DFT results

Q: What does MACE-MPA-0 (machine-learned potential) give for Ba3HfSnO7 [I4mm]?
A: The volume per atom is 16 Å³/atom.

Q: What does HSE06 give for MgCd2SSe2 [Imm2]?
A: The volume per atom is 27 Å³/atom.

Task: estimate the r2SCAN result for Ba2MgHgO4 [P2/m].
Answer: volume per atom 24 Å³/atom

Task: estimate the HSE06 result for RbMgLiTe2 [I-4m2].
Answer: volume per atom 32 Å³/atom

Task: estimate the r2SCAN result for CdZn3Se3Te [R3m].
Answer: volume per atom 26 Å³/atom

Q: What does PET-OMAD-S (machine-learned potential) give for BaSrHg2Sb2 [P-3m1]?
A: The volume per atom is 31 Å³/atom.

Measurements on Ti3C2Si (P63/mmc) find a volume of 12.06 Å³/atom (diffraction).
Q: What does r2SCAN give for α-Ti3C2Si?
A: The volume per atom is 12 Å³/atom.

Task: estimate the PBEsol result for Mo6SnPb [Pm-3] (ε_biax = +1.5% in the (001) plane).
Answer: volume per atom 17 Å³/atom